PBE run on monoclinic Y4Sc2InGaN8 (Pm, monoclinic) finished: ⟨d⟩ from the Ga site to its 6 NNs = 2.285 Å
RPBE+SOC run on TiN (titanium nitride) finished: volume per atom = 9.8 Å3/atom; vs measured: volume 9.51 Å³/atom (diffraction)
MACE-MPA-0 (machine-learned potential) run on trigonal Nb6WC2N5 (P3m1, trigonal), +1.5% biaxial strain in the (0001) plane, other dimensions held finished: strain energy per atom = 10.69 meV/atom, average of the two in-plane principal stresses (tension taken as positive) = 9.941 GPa
MACE-MPA-0 (machine-learned potential) run on orthorhombic PbCoSO (Cmcm, orthorhombic) (remark: without LO-TO splitting) finished: top zone-centre optical mode = 323 cm⁻¹
r2SCAN run on triclinic NaMnO2 (sodium manganese dioxide) (P-1, triclinic) finished: maximum atom-resolved spin moment = 3.631 μ_B; vs measured: ordered moment 2.92 μB (for Mn, neutron powder diffraction)
PET-OMat-S (machine-learned potential) run on orthorhombic FePt2Mn (Pmmm, orthorhombic), -2% uniaxial strain along [010] finished: volume per atom = 13.0 Å3/atom
r2SCAN run on orthorhombic Zr2Ti2NbN5 (Immm, orthorhombic), +3% biaxial strain in the (100) plane, other dimensions held finished: mean nearest-neighbour distance = 2.218 Å, min. Zr–1NN distance = 2.243 Å, largest Zr–ligand distance in the first coordination shell = 2.332 Å
PW91 run on monoclinic Sc2GeSiO7 (Cm, monoclinic), on the lattice of In2GeSiO7 finished: theoretical minimum direct energy gap = 4.351 eV
PBEsol run on Ag6MnO4 (P63mc) (remark: doubtful) finished: density of electronic states g(E) within roughly 0.4 eV on either side of the Fermi level = 0.209 states/eV per atom
PET-OMAD-S (machine-learned potential) run on RuCoIr2Si8 (P2/m) finished: volume per atom = 14.4 Å3/atom
PBE run on rhombohedral InBSbAs (R3m, rhombohedral) finished: total DOS at the Fermi energy = 0.371 states/eV per atom, elastic stiffness constant C11 = 127.4 GPa, elastic stiffness constant C12 = 63.25 GPa, elastic stiffness constant C13 = 17.92 GPa, elastic stiffness constant C33 = 51.42 GPa, elastic stiffness constant C44 = -5.58 GPa
CHGNet 0.3.0 (machine-learned potential) run on rock-salt indium nitride (Fm-3m, cubic), on the lattice of ScN finished: bulk modulus = 330 GPa; vs measured: InN (rock-salt, Fm-3m): bulk modulus 163 GPa (high-pressure phase, zero-pressure value, energy-dispersive XRD)
HSE06@PBE run on W3MoS7Te, nanosheet, +1.2% biaxial strain in its plane finished: theoretical band gap = 1.89 eV
PET-MAD-S 1.6 (machine-learned potential) run on PbSi7C8 (P3m1), +1.5% uniaxial strain along [0001], other dimensions held finished: strain energy per atom = 3.293 meV/atom, σ (uniaxial, tension positive) = 6.166 GPa
revPBE run on CrTaC2 (P4/mmm) finished: E_f = -0.24 eV atom⁻¹
PBE run on tetragonal Nb10FeBi4Sb (I422, tetragonal) finished: unit cell dimension a = 10.88 Å, cell length c = 5.339 Å
PBEsol run on rhombohedral MgGePAs (R3m, rhombohedral) finished: E_f = -0.07 eV atom⁻¹
PBE run on tetragonal ordered In0.5Ga0.5N (P-4m2, tetragonal) finished: volume per atom = 14.0 Å3/atom
HSEsol run on monoclinic PdCdP4 (Pc, monoclinic), on the lattice of PdZnP4 finished: theoretical band gap = 0.78 eV
PBEsol run on rhombohedral MgZnSn2O6 (R3, rhombohedral), -1.5% biaxial strain in the (0001) plane finished: volume per atom = 11.2 Å3/atom
SevenNet-0 (machine-learned potential) run on SeO2 (P41212) finished: highest zone-center phonon frequency of the computed cell = 838.4 cm⁻¹
PBEsol run on orthorhombic In2AlAsSb2 (F222, orthorhombic), +1.5% biaxial strain in the (001) plane finished: unit cell dimension a = 3.125 Å, lattice parameter b = 7.966 Å, cell length c = 23.59 Å, crystallographic density D_x = 6.506 g/cc, mean nearest-neighbour distance = 2.821 Å, min. Al–1NN distance = 2.814 Å
SevenNet-l3i5 (machine-learned potential) run on beta′-CuZn, -2.4% biaxial strain in the (110) plane finished: strain energy per atom = 7.648 meV/atom, average of the two in-plane principal stresses (tension taken as positive) = -4.216 GPa
r2SCAN+rVV10 run on monoclinic MnSb2S4 (C2/m, monoclinic), +0.75% biaxial strain in the (001) plane finished: maximum atom-resolved spin moment = 4.395 μ_B, strain energy per atom = 0.671 meV/atom, average of the two in-plane principal stresses (tension taken as positive) = 0.627 GPa